| Compound | Symmetry | Case | Functional | Remark | Result | measured |
|---|---|---|---|---|---|---|
| HfZr | P-6m2 | - | PET-OMat-S (machine-learned potential) | - | lowest ω<sub>opt</sub>(Γ) (< 0 if imaginary) 75.08 cm^-1 | - |
| Ti<sub>3</sub>PtS<sub>8</sub> | R-3m | - | PET-MAD-S 1.6 (machine-learned potential) | - | lowest ω<sub>opt</sub>(Γ) (< 0 if imaginary) -55.81 cm^-1 | - |
| GeSi<sub>3</sub> | R3m | - | LDA | - | lowest ω<sub>opt</sub>(Γ) (< 0 if imaginary) 94.96 cm^-1 | - |
| hexagonal-diamond Ge | P63/mmc | +1% uniaxial strain along [11-20], other dimensions held | PBEsol | - | lowest ω<sub>opt</sub>(Γ) (< 0 if imaginary) 45.93 cm^-1 | - |
| Ba<sub>2</sub>AlNbO<sub>6</sub> | Fm-3m | - | RPBE | - | lowest ω<sub>opt</sub>(Γ) (< 0 if imaginary) 132.8 cm^-1 | - |
| PtTe<sub>2</sub> | - | ultrathin sheet | PET-OMAD-S (machine-learned potential) | - | lowest ω<sub>opt</sub>(Γ) (< 0 if imaginary) 129.9 cm^-1 | - |
| MgZn<sub>4</sub>O<sub>5</sub> | R3m | - | SevenNet-0 (machine-learned potential) | - | lowest ω<sub>opt</sub>(Γ) (< 0 if imaginary) 56.87 cm^-1 | - |
| HfTaTiSi<sub>6</sub> | P2 | - | MACE-MPA-0 (machine-learned potential) | - | lowest ω<sub>opt</sub>(Γ) (< 0 if imaginary) 110.6 cm^-1 | - |
| LuScO<sub>2</sub>Br<sub>2</sub> | P4mm | -1.2% biaxial strain in the (001) plane | PBE+D3(BJ) | - | lowest ω<sub>opt</sub>(Γ) (< 0 if imaginary) 44.67 cm^-1; mean electronic dielectric constant ε<sub>∞</sub> 4.550; polarization-averaged long-wavelength refractive index 2.133; birefringence Δn (n<sub>e</sub> − n<sub>o</sub>) -0.217 | - |
| MgYGaSnN4 | Pm | - | PET-OMat-S (machine-learned potential) | - | lowest ω<sub>opt</sub>(Γ) (< 0 if imaginary) 100.3 cm^-1 | - |
| hexagonal diamond Si | - | -0.5% uniaxial strain along [1-100] | PW91 | - | lowest ω<sub>opt</sub>(Γ) (< 0 if imaginary) 103.4 cm^-1 | - |
| Tl<sub>2</sub>BrI | P4/mmm | - | PBEsol | - | lowest ω<sub>opt</sub>(Γ) (< 0 if imaginary) 14.26 cm^-1; mean electronic dielectric constant ε<sub>∞</sub> 5.964 | - |
| Co<sub>2</sub>HfSi<sub>2</sub> | I4/mmm | - | PBEsol | - | lowest ω<sub>opt</sub>(Γ) (< 0 if imaginary) 142.9 cm^-1 | - |
| LaAgO<sub>2</sub> | R-3m | at 10 GPa | PBEsol | - | lowest ω<sub>opt</sub>(Γ) (< 0 if imaginary) 82.38 cm^-1; mean electronic dielectric constant ε<sub>∞</sub> 5.216; polarization-averaged long-wavelength refractive index 2.284; birefringence Δn (n<sub>e</sub> − n<sub>o</sub>) -0.113 | - |
| Ga<sub>2</sub>Al<sub>2</sub>AsSb<sub>3</sub> | R3m | -2.25% uniaxial strain along [0001], other dimensions held | r²SCAN | - | lowest ω<sub>opt</sub>(Γ) (< 0 if imaginary) 39.29 cm^-1 | - |
| WS2 | P63/mmc | +3% uniaxial strain along [11-20] | PBE+D3(BJ) | - | lowest ω<sub>opt</sub>(Γ) (< 0 if imaginary) 27.35 cm^-1; mean electronic dielectric constant ε<sub>∞</sub> 11.81; polarization-averaged long-wavelength refractive index 3.437 | unstrained WS2 (3R, R3m): electronic permittivity = 6.8 (along c, from reflectance at 0.83 um, at liquid-nitrogen temperature); unstrained WS2 (layered, uniaxial, P63/mmc): refractive index = 2.44 (at 1550 nm, along c, spectroscopic ellipsometry) |
| ZrSi3C2Ge2 | Pm | - | PET-OMat-S (machine-learned potential) | - | lowest ω<sub>opt</sub>(Γ) (< 0 if imaginary) 59.28 cm^-1 | - |
| InGaAs<sub>2</sub> | P3m1 | - | LDA | - | lowest ω<sub>opt</sub>(Γ) (< 0 if imaginary) 43.51 cm^-1 | - |
| Ti<sub>2</sub>Ag | I4/mmm | on the lattice of Zr2Ag | r²SCAN | - | lowest ω<sub>opt</sub>(Γ) (< 0 if imaginary) 70.80 cm^-1 | - |
| KLaTi<sub>2</sub>O<sub>6</sub> | Amm2 | - | LDA | doubtful | lowest ω<sub>opt</sub>(Γ) (< 0 if imaginary) 76.46 cm^-1 | - |
| AlPS4 | P-42c | +3% biaxial strain in the (001) plane, other dimensions held | PET-MAD-S 1.6+D3(BJ) (machine-learned potential) | - | lowest ω<sub>opt</sub>(Γ) (< 0 if imaginary) 52.63 cm^-1 | - |
| SiGe | P6<sub>3</sub>mc | -3% biaxial strain in the (0001) plane | LDA | - | lowest ω<sub>opt</sub>(Γ) (< 0 if imaginary) 53.94 cm^-1 | - |
| Ti<sub>3</sub>Hf<sub>3</sub>N<sub>8</sub> | Imm2 | - | PBE | - | lowest ω<sub>opt</sub>(Γ) (< 0 if imaginary) -178.5 cm^-1 | - |
| SbNbO4 | Pna21 | +1% biaxial strain in the (001) plane, other dimensions held | PBEsol | - | lowest ω<sub>opt</sub>(Γ) (< 0 if imaginary) 38.11 cm^-1; mean electronic dielectric constant ε<sub>∞</sub> 6.216; polarization-averaged long-wavelength refractive index 2.493 | unstrained SbNbO4 (stibiocolumbite, Pna21): refractive index = 2.3977 (single crystal, at 589 nm, least principal value) |
| NaCl-type LaAs | - | -3.6% biaxial strain in the (001) plane | PBE+D3(BJ) | - | lowest ω<sub>opt</sub>(Γ) (< 0 if imaginary) 109.1 cm^-1 | - |
| NbW<sub>5</sub> | Cmmm | - | PET-OMAD-S (machine-learned potential) | - | lowest ω<sub>opt</sub>(Γ) (< 0 if imaginary) 118.5 cm^-1 | - |
| Ag<sub>2</sub>NiSn | Fm-3m | - | PBEsol | - | lowest ω<sub>opt</sub>(Γ) (< 0 if imaginary) 107.2 cm^-1 | - |
| PbSrHf<sub>2</sub>O<sub>6</sub> | Pmm2 | - | MACE-MPA-0 (machine-learned potential) | - | lowest ω<sub>opt</sub>(Γ) (< 0 if imaginary) 38.17 cm^-1 | - |
| WTi<sub>2</sub>ZrN<sub>4</sub> | P2/m | - | PET-OMat-S (machine-learned potential) | - | lowest ω<sub>opt</sub>(Γ) (< 0 if imaginary) -118.4 cm^-1 | - |
| LaYRu<sub>6</sub>Sn<sub>4</sub> | P6/mmm | - | PET-OMat-S (machine-learned potential) | - | lowest ω<sub>opt</sub>(Γ) (< 0 if imaginary) -91.54 cm^-1 | - |
| Li<sub>2</sub>H<sub>2</sub>OS | Pm | - | SevenNet-l3i5+D3(BJ) (machine-learned potential) | - | lowest ω<sub>opt</sub>(Γ) (< 0 if imaginary) -181.9 cm^-1 | - |
| Mg<sub>2</sub>GaAl<sub>3</sub>O<sub>8</sub> | Cm | - | MACE-MPA-0 (machine-learned potential) | - | lowest ω<sub>opt</sub>(Γ) (< 0 if imaginary) 133.6 cm^-1 | - |